First-principles data

Experiment gives LaFeO3 (orthorhombic perovskite, Pnma) an ordered moment of 4.6 μB (for Fe). DFT-PBE predicts that LaFeO3 (lanthanum orthoferrite) (#167) has a density of states within about 0.4 eV of the Fermi energy of 0.494 states/eV per atom, a spin polarization near EF of -58.40 % and a largest atomic spin magnetic moment of 2.795 Bohr magnetons.

DFT-PBEsol predicts that a (100) slab of CdBaPF (#129) (thickness t = 10.9 Å) has an ionization potential of 3.67 eV.

PET-OMat-S (machine-learned potential) gives WTaS4 (#8) (remark: doubtful: it includes the strain energy of another functional's geometry) an E_f of -0.91 eV atom⁻¹.

Measurements on bulk WS2 (P63/mmc) find a smallest direct gap of 1.97 eV (spectroscopic ellipsometry). rev-vdW-DF2 predicts that a two-dimensional structure of WS2 (tungsten disulphide) (#194) (N = 2 layers) has a computed min. direct gap of 1.895 eV.